Calculated properties

LuNbO4 (space group P2/c)
functional: r2SCAN
occupation n_5d per Lu atom: 1.1
Lu 5d-band center vs. VBM (occupied states): -3.07 eV
occupation n_4f per Lu atom: 14
Lu 4f-band center vs. VBM (occupied states): -1.72 eV
occupation n_4d per Nb atom: 2.5
Nb 4d-band center vs. VBM (occupied states): -3.68 eV

SnTiSr2O6 (space group Fm-3m)
functional: r2SCAN
C11: 330 GPa
C12: 101 GPa
C44: 103 GPa

BiTb2Na3S6 (space group C2/m)
functional: r2SCAN
mean Bader charge on sodium atoms: 0.87 e
mean Bader charge on terbium atoms: 1.96 e
mean Bader charge on bismuth atoms: 1.39 e
mean Bader charge on sulfur atoms: -1.32 e

CrTaO4 (space group P2/c)
functional: r2SCAN+U
effective mass of electrons: 1.80 m0

C18H11O7PRe2 (space group P-1)
functional: r2SCAN+rVV10
energy above the hull (EAH): 308 meV per atom
cohesive energy (E_coh): 5.53 eV/atom
ρ: 2.59 g/cm^3
SOC-corrected formation energy: -0.296 eV/atom

Pd3SrSb2 (space group C2/m)
functional: r2SCAN
volume: 21.6 A^3/atom

AuPtCaSr (space group F-43m)
functional: r2SCAN
mean Bader charge on strontium atoms: 1.34 e
mean Bader charge on calcium atoms: 1.39 e
mean Bader charge on platinum atoms: -1.56 e
mean Bader charge on gold atoms: -1.17 e

LaLi2NaP2 (space group P-3m1)
functional: r2SCAN
effective mass of electrons: 0.54 m0

InPt4Ce (space group F-43m)
functional: r2SCAN
Fermi-level DOS including spin-orbit effects: 0.85 per eV per atom

Nb2Rh3Zn (space group P4/mmm)
functional: r2SCAN
electronic density of states at the Fermi level N(E_F): 0.74 per eV per atom

In6LaSr5 (space group Cmmm)
functional: r2SCAN
orbital-resolved DOS at E_F for Sr 4d (eV⁻¹ per Sr atom): 0.37
orbital-resolved DOS at E_F for La 5d (eV⁻¹ per La atom): 0.77
orbital-resolved DOS at E_F for La 4f (eV⁻¹ per La atom): 0.10
orbital-resolved DOS at E_F for In 5s (eV⁻¹ per In atom): 0.046
orbital-resolved DOS at E_F for In 5p (eV⁻¹ per In atom): 0.53

PdNiSrGe2 (space group I-4m2)
functional: r2SCAN
CIELAB lightness: 68
CIE 1976 a* coordinate: 3
CIE b*: -8
C* value in CIELAB color space: 9

FeMg3O4 (space group Fmmm)
functional: r2SCAN+U
nearest-neighbour Mg–O distance: 2.07 Å
nearest-neighbour Fe–O distance: 2.12 Å

NASICON-type CdZr4P6O24
functional: r2SCAN
incompressibility K: 105 GPa

C16H24CoN2O14S2 (space group P-1)
functional: r2SCAN+rVV10 shifted to the HSE06 gap
calculated onset–gap separation (E_onset − E_gap): 0.69 eV
absorption threshold for vertical transitions at α = 10 μm⁻¹: 3.24 eV
coefficient of direct absorption for 589 nm light: 0.00 per μm
limiting efficiency of a 0.5-micrometre-thick solar cell based on the direct absorption spectrum: 4.3 %

Ni4BaSi12 (space group Im-3)
functional: r2SCAN
plasma frequency ω_p: 3.19 eV
RMS Fermi velocity: 4.09 ×10⁵ m/s
λ × ρ_0: 21.7 ×10⁻¹⁶ Ω m²

Zr2AuIn (space group Pmmm)
functional: r2SCAN
orbital-resolved DOS at E_F for Zr 4d (eV⁻¹ per Zr atom): 0.79
orbital-resolved DOS at E_F for Au 5d (eV⁻¹ per Au atom): 0.12
orbital-resolved DOS at E_F for In 5s (eV⁻¹ per In atom): 0.020
orbital-resolved DOS at E_F for In 5p (eV⁻¹ per In atom): 0.22

RhAuSn4 (space group P4/mmm)
functional: r2SCAN
mean Bader charge on rhodium atoms: -0.93 e
mean Bader charge on gold atoms: -1.02 e
mean Bader charge on tin atoms: 0.49 e

C11H10O2 (space group P-1)
functional: r2SCAN+rVV10
volume: 9.0 A^3/atom
experimental value: volume 9.62 Å³/atom (293 K, diffraction)

PdLa6Te5 (space group C2/m)
functional: r2SCAN+rVV10
nearest-neighbour La–Pd distance: 3.01 Å
nearest-neighbour La–Te distance: 3.21 Å

AuLaBaTeSe2 (space group Cmcm)
functional: r2SCAN+rVV10 shifted to the HSE06 gap
long-wavelength refractive index: 2.72
electronic contribution to the dielectric constant: 7.42
refractive index n (λ = 589 nm): 3.07
zero-frequency electronic birefringence Δn(0): 0.083
birefringence Δn at 589 nm: 0.150
absorption threshold for vertical transitions at α = 1 μm⁻¹: 2.21 eV

BaSrIn4 (space group P-6m2)
functional: r2SCAN
R(450 nm): 60 %
R(550 nm): 65 %
R(633 nm): 69 %
R(650 nm): 70 %

Pd5RhHf2 (space group Pbam)
functional: r2SCAN
R(450 nm): 62 %
R(550 nm): 59 %
R(633 nm): 55 %
R(650 nm): 54 %

K6BaI8 (space group Fm-3m)
functional: r2SCAN+rVV10
calculated minimum direct energy gap: 4.66 eV
calculated band gap in the presence of spin-orbit coupling: 4.34 eV